SevenNet-0 (machine-learned potential) gives La4Y2Sn3N2 (Imm2) a mean atomic volume of 28.5 A^3/atom. MACE-MPA-0 (machine-learned potential) predicts that CuSbTe (Pnma) has a mean atomic volume of 29.6 A^3/atom. PET-OMat-S (machine-learned potential) predicts that AuCuB2S4 (P1, #1) has a mean atomic volume of 17.2 A^3/atom. SevenNet-0 (machine-learned potential) gives ordered MnCoSi0.5Ge0.5 (P-6m2, #187) a mean atomic volume of 11.9 A^3/atom. r²SCAN+rVV10 gives Co3Ir6Sc2Zr (C2/m, #12) a mean atomic volume of 14.6 A^3/atom. r²SCAN+SOC predicts that Pt2TaHfSi2 (Pmn21, #31) has a mean atomic volume of 15.4 A^3/atom. In experiments on TaKO3 (Pm-3m), the volume is 12.69 Å³/atom (298 K, diffraction). WC gives TaKO3 (P4mm, #99) a mean atomic volume of 12.7 A^3/atom. PET-MAD-S 1.6+D3(BJ) (machine-learned potential) predicts that Y4N2S2Se (C2/m, #12) has a mean atomic volume of 21.7 A^3/atom.